DFT-r2SCAN gives Li4SbNbO6 in C2 (remark: doubtful: it includes the strain energy of another functional's geometry) a formation energy of -2.22 eV/atom.

PW91 predicts that Fe3 La1 Si2 in P6/mmm (FM spin arrangement) has a net magnetic moment of 0.57 μB/atom.

vdW-DF-cx gives Mo1 O6 W1 in P4/n (uniaxial strain ε = -0.75% along [100]) a volume of 13.3 Å³/atom.

PBEsol+U+D3 predicts that Cu2 Ga1 In1 O4 in P-3m1 (+2% biaxial (10-10) strain at constant perpendicular cell length) has a computed band gap of 0.24 eV.

DFT-PBEsol predicts that Hf1 Re2 in P63/mmc (+1.5% biaxial (0001) strain at constant perpendicular cell length) has a density of states within about 0.4 eV of the Fermi level of 0.878 states/eV per atom, an energy relative to the unstrained cell of 14.45 meV/atom and a mean in-plane stress, positive in tension of 8.825 GPa.

DFT-r2SCAN predicts that Al1 Ga1 N2 in P3m1 has a computed band gap of 3.07 eV.

DFT-PBE predicts that O4 Si1 Sn1 in I41/amd has a mean electron effective mass of 0.28 m_e.

DFT-PBE gives Ba3VO5 in I4/mcm a largest spin moment on one atom of 0.653 μB.

EAM (force field) predicts that Al4 Au1 Cu1 in I422 (uniaxial strain ε = +1% along [001]) has a volume of 17.3 Å³/atom.

DFT-PBEsol predicts that monoclinic HfO2 in P21/c has a density of 10.32 g/cm³, a lattice constant a of 5.078 Å, a lattice constant b of 5.157 Å, a lattice constant c of 5.246 Å and a β of the conventional cell of 99.65 °. Experiment gives it a density of 10.3 g/cm³ (monoclinic, powder) and a = 5.116, b = 5.172, c = 5.295 Å (on the paper's own axes).

PET-MAD-S 1.6 (machine-learned potential) predicts that Bi1 Se4 Ta1 in I41/a has a volume of 27.4 Å³/atom.

DFT-PBEsol predicts that Co1 Mo1 Nb1 in Ima2 has a density of states within about 0.2 eV of the Fermi level of 1.088 states/eV per atom.

DFT-r2SCAN predicts that NaLi3H4 in Pmmm (remark: doubtful) has a lattice constant b of 4.247 Å and a lattice constant c of 6.008 Å.

PET-MAD-S 1.6 (machine-learned potential) predicts that 2H-GaSb (1 GPa) has a volume of 28.4 Å³/atom.

DFT-PBEsol gives antifluorite Mg2Pb (same cell size and shape as Mg2Sn) a mean distance to the nearest neighbour of 2.917 Å and a mean distance from the Pb site to its 8 nearest neighbours of 2.917 Å.

PBE+U predicts that Cs2CrVF10 in Pmc21 has a volume of 18.8 Å³/atom.